Calculated properties

When monoclinic C12H16CdN2Se8 in C2/m is calculated with r2SCAN+D3(BJ), the mass density is 2.653 g/cm^3, the ⟨d_NN⟩ is 1.367 Å, the a-axis length is 17.46 Å, the unit cell dimension b is 8.095 Å, the cell length c is 9.626 Å and the cell angle beta (conventional cell) is 120.9 degrees.

When Ta4RhFe3 in P4/mmm is calculated with r2SCAN meta-GGA, the mass density is 13.89 g/cm^3, the ⟨d_NN⟩ is 2.670 Å, the a-axis length is 4.374 Å, the cell length c is 6.214 Å and the Rh-site bond length averaged over the 8 nearest neighbours is 2.708 Å.

We ran r2SCAN meta-GGA on CuLi2InF6 in R3 and found that its mass density is 4.583 g/cm^3, its ⟨d_NN⟩ is 1.971 Å, its a-axis length is 5.254 Å, its cell length c is 13.93 Å and its Cu-site bond length averaged over the 6 nearest neighbours is 2.256 Å.

When orthorhombic PtSiCSn in Pmm2 is calculated with r2SCAN meta-GGA, the mass density is 8.548 g/cm^3, the ⟨d_NN⟩ is 2.162 Å, the a-axis length is 3.333 Å, the unit cell dimension b is 3.530 Å, the cell length c is 11.69 Å and the Pt-site bond length averaged over the 8 nearest neighbours is 2.923 Å.

When monoclinic AlZn2AgLa4 in C2 is calculated with DFT (PBEsol), the mass density is 6.597 g/cm^3, the ⟨d_NN⟩ is 3.191 Å, the a-axis length is 9.139 Å, the unit cell dimension b is 15.78 Å, the cell length c is 9.133 Å and the cell angle beta (conventional cell) is 109.7 degrees.

When Pd5SnAs2 in Immm is calculated with r2SCAN meta-GGA, the mass density is 9.800 g/cm^3, the ⟨d_NN⟩ is 2.518 Å, the a-axis length is 3.860 Å, the unit cell dimension b is 5.825 Å, the cell length c is 12.07 Å and the mean radius of the first coordination shell around the palladium site is 2.810 Å.

We ran DFT (PBEsol) on cubic RuAg in Pm-3m and found that its mass density is 11.62 g/cm^3, its ⟨d_NN⟩ is 2.687 Å, its a-axis length is 3.103 Å and its shortest distance between ruthenium and a neighbouring atom is 2.687 Å.

When monoclinic ordered InTe0.25S0.75 in C2/m (ordered Cm structure with 0% unlike-atom pairs) is calculated with r2SCAN meta-GGA, the mass density is 5.279 g/cm^3, the ⟨d_NN⟩ is 2.590 Å, the a-axis length is 9.567 Å, the unit cell dimension b is 8.167 Å, the cell length c is 11.00 Å and the cell angle beta (conventional cell) is 91.11 degrees.

We ran r2SCAN meta-GGA on orthorhombic Ga8AuAg in C222 and found that its mass density is 7.756 g/cm^3, its ⟨d_NN⟩ is 2.612 Å, its a-axis length is 5.739 Å, its unit cell dimension b is 12.01 Å, its cell length c is 5.358 Å and its Ga-site bond length averaged over the 4 nearest neighbours is 2.688 Å.

We ran r2SCAN meta-GGA on triclinic CrZr2HfC4 in P-1 (P-1-ordered) and found that its mass density is 8.001 g/cm^3, its ⟨d_NN⟩ is 2.242 Å, its a-axis length is 5.579 Å, its unit cell dimension b is 6.456 Å and its cell length c is 6.456 Å.

We ran r2SCAN meta-GGA on tetragonal GaRu2V in P4_2/mmc and found that its mass density is 9.998 g/cm^3, its ⟨d_NN⟩ is 2.579 Å, its a-axis length is 5.996 Å and its cell length c is 5.964 Å.

We ran DFT (PBEsol) on monoclinic Zn3Hg2MgS6 in Cm and found that its mass density is 5.203 g/cm^3, its ⟨d_NN⟩ is 2.375 Å, its a-axis length is 20.68 Å, its unit cell dimension b is 3.919 Å, its cell length c is 6.410 Å and its cell angle beta (conventional cell) is 90.22 degrees.

We ran r2SCAN meta-GGA on orthorhombic TaSn2MnO8 in Cmm2 and found that its mass density is 7.114 g/cm^3 and its ⟨d_NN⟩ is 1.979 Å.

When monoclinic ordered GaTe0.25S0.75 in C2/m (ordered P1 structure with 44% unlike-atom pairs) is calculated with rev-vdW-DF2, the mass density is 4.316 g/cm^3, the ⟨d_NN⟩ is 2.403 Å, the a-axis length is 12.94 Å, the unit cell dimension b is 7.466 Å, the cell length c is 10.29 Å and the cell angle beta (conventional cell) is 128.9 degrees.

We ran r2SCAN meta-GGA on rhombohedral BeCd4S5 in R3m and found that its mass density is 4.428 g/cm^3, its ⟨d_NN⟩ is 2.410 Å, its a-axis length is 4.008 Å, its cell length c is 50.06 Å and its Be-site bond length averaged over the 4 nearest neighbours is 2.302 Å.

We ran HSE06 hybrid DFT on rhombohedral Al4Au3AgO8 in R-3m and found that its mass density is 8.741 g/cm^3, its ⟨d_NN⟩ is 1.955 Å, its a-axis length is 5.804 Å, its cell length c is 18.26 Å and its Au-site bond length averaged over the 2 nearest neighbours is 2.076 Å.

When Ba3SnTe3S in Cm is calculated with r2SCAN meta-GGA, the mass density is 5.030 g/cm^3, the ⟨d_NN⟩ is 3.201 Å, the a-axis length is 31.19 Å, the unit cell dimension b is 4.799 Å, the cell length c is 8.369 Å and the cell angle beta (conventional cell) is 94.61 degrees.

We ran rev-vdW-DF2 on BrI in P63/mmc and found that its mass density is 3.602 g/cm^3, its ⟨d_NN⟩ is 3.005 Å, its a-axis length is 5.205 Å and its shortest distance between iodine and a neighbouring atom is 3.005 Å. Experimentally, BrI (orthorhombic, Cmc21) has a density of 4.3 g/cm³ (298 K).

When monoclinic SnIrTe in P2_1/c is calculated with r2SCAN meta-GGA, the mass density is 10.64 g/cm^3, the ⟨d_NN⟩ is 2.635 Å, the a-axis length is 6.694 Å, the unit cell dimension b is 6.636 Å, the cell length c is 6.824 Å and the cell angle beta (conventional cell) is 115.5 degrees.

When cubic Fe2CoSi in Fm-3m is calculated with DFT (PBEsol), the mass density is 7.865 g/cm^3, the ⟨d_NN⟩ is 2.388 Å, the a-axis length is 5.516 Å and the Co-site bond length averaged over the 8 nearest neighbours is 2.388 Å. Measurements on Fe2CoSi (Fm-3m) find a = 5.64 Å (295 K, powder XRD with Si standard).

When orthorhombic Hf2Co4Si3Ge in Amm2 is calculated with r2SCAN meta-GGA, the mass density is 9.335 g/cm^3, the ⟨d_NN⟩ is 2.345 Å, the a-axis length is 5.260 Å, the unit cell dimension b is 5.258 Å, the cell length c is 9.643 Å and the Hf-site bond length averaged over the 16 nearest neighbours is 2.962 Å.

We ran r2SCAN meta-GGA on trigonal AlIn5N4As2 in P3m1 and found that its mass density is 6.094 g/cm^3, its ⟨d_NN⟩ is 2.186 Å, its a-axis length is 3.681 Å, its cell length c is 18.73 Å and its As-site bond length averaged over the 4 nearest neighbours is 2.557 Å.

When tetragonal TaAlSr2O6 in P4/mmm (ordered P4/mmm structure with 33% unlike-atom pairs) is calculated with HSE06 hybrid DFT, the mass density is 6.612 g/cm^3 and the ⟨d_NN⟩ is 2.083 Å.

When triclinic Ga3BPAs2Sb in P1 is calculated with HSE06 hybrid DFT, the mass density is 5.209 g/cm^3, the ⟨d_NN⟩ is 2.219 Å, the a-axis length is 5.515 Å, the unit cell dimension b is 5.520 Å, the cell length c is 6.693 Å and the B-site bond length averaged over the 4 nearest neighbours is 2.136 Å.